Computed values

Within PBE, Ta2BAs (space group P63/mmc) is found to have a computed band gap of 0.00 eV. Within r²SCAN, Li7Y3Ag2P6 (space group P31m) is found to have a formation energy from the elements of -1.03 eV/atom. In experiments on Tb2Pd2Pb (P4/mbm), the volume is 22.15 Å³/atom (diffraction). Within PBE, Tb2Pd2Pb (space group P4/mbm) is found to have a mean atomic volume of 23.0 Å^3/atom. Within r²SCAN, LiSn2P2 (space group P-3m1) is found to have a formation energy from the elements of -0.23 eV/atom.